Crystal; Space group; Case; Method; Remark; Result; expt.
Na₂LiS₃; Amm2; (001) plane strained biaxially by +2%; DFT-PBEsol; -; "longest center-to-vertex distance in the S coordination polyhedron 2.155 angstrom; ε_zz (z normal to the (001) plane) -1.288 %"; -
InAlPBi; P3m1; -; PBE+D3; -; "density of states within about 0.2 eV of the Fermi energy 0.254 states/eV per atom; ⟨v_F⟩ 3.573 10⁵ m/s"; -
L10 PtFe; P4/mmm; at 6 GPa; PET-OMat-S (machine-learned potential); -; cell volume per atom 12.9 A^3/atom; PtFe (P4/mmm) at ambient pressure: volume 13.70 Å³/atom (diffraction)
AlBNAs; R3m; -; PBE+SOC; doubtful: the gap is so narrow that the bands may be inverted; effective mass of electrons 0.35 m₀; -
LiTaO₃; Cmcm; (100) plane strained biaxially by -1%; DFT-PBEsol; -; "total energy per atom referenced to zero strain 1.923 meV per atom; ⟨σ_∥⟩ (tension positive) -1.989 GPa"; -
ordered Mg₀.₇₅Zn₀.₂₅O; P4/mmm; -; rigid-ion Morse (force field); -; Debye temperature from elastic constants 753.9 K; -
SbNi2AlO6; R3; -1% biaxial strain in the (0001) plane; PET-OMat-S (machine-learned potential); -; cell volume per atom 10.1 A^3/atom; -
Sc₃RuC₄; Immm; -; DFT-PBEsol; -; E_form -0.56 eV/atom; -
ordered K₀.₅Li₀.₅TaO₃; R32; pressure: 8 GPa; DFT-PBEsol; -; cell volume per atom 11.3 A^3/atom; -
La₂NiMnS₆; Fm-3m; pressure: 5 GPa; DFT-PBEsol; -; cell volume per atom 17.6 A^3/atom; -
ordered Sn₀.₅Ge₀.₂₅Si₀.₂₅; C2/m; (100) plane strained biaxially by +3%; DFT-PBE; -; computed energy gap 0.00 eV; -
Mn₃Co₂Ni; Cmmm; -; DFT-PBE; -; net magnetization 2.13 μB/atom; -
CoPd; Pm-3m; -; DFT-PBE; -; "theoretical density 10.14 g/cm^3; mean NN distance 2.601 angstrom; a 3.003 angstrom; shortest interatomic distance involving Pd 2.601 angstrom"; -
RuCo₂Ni₂Si₁₀; I4mm; pressure: 12 GPa; DFT-r2SCAN; -; cell volume per atom 12.4 A^3/atom; -
cubic perovskite PbSnO₃; -; -; AM05; -; cell volume per atom 13.5 A^3/atom; PbSnO3 (Fd-3m): volume 15.39 Å³/atom (diffraction)
InBiS₂; P-6m2; pressure: 6 GPa; AM05; -; "density of states within about 0.2 eV of the Fermi energy 0.281 states/eV per atom; ⟨v_F⟩ 4.907 10⁵ m/s"; -
vacancy-ordered double perovskite Rb₂SnBr₆; Fm-3m; pressure: 3 GPa; HSE06@PBE; -; computed direct band gap 1.819 eV; -
Cd₃In₂GeO₈; Cm; ε_[100] = -3%, uniaxial; MACE-MPA-0 (machine-learned potential); -; "total energy per atom referenced to zero strain 5.572 meV per atom; tension-positive uniaxial stress -4.115 GPa"; -
BaPbSn₂O₆; P4/mmm; -; DFT-PBEsol; -; effective mass of electrons 0.22 m₀; -
In₂GeSiO₇; Cm; (001) plane strained biaxially by +1%; HSE06@PBE; -; computed direct band gap 4.235 eV; -
TiWAl₂; Pmmm; applied [001]–[010] shear of +4.5%; DFT-PBEsol; -; "density of states within about 0.2 eV of the Fermi energy 0.524 states/eV per atom; ⟨v_F⟩ 4.157 10⁵ m/s; total energy per atom referenced to zero strain 11.51 meV per atom; tangential stress 5.333 GPa"; -
ordered W₀.₅Mo₀.₅Te₂; -; freestanding sheet; DFT-HSE06; -; computed energy gap 0.00 eV; -
WSSe; R3m; -; PBE+D3(BJ); -; E_form -0.76 eV/atom; -
TiNbCN; R3m; applied [1-100]–[0001] shear of +1.12%; DFT-PBE; -; "mean NN distance 2.157 angstrom; shortest Nb–neighbor distance in the first coordination shell 2.189 angstrom; longest center-to-vertex distance in the Nb coordination polyhedron 2.242 angstrom"; -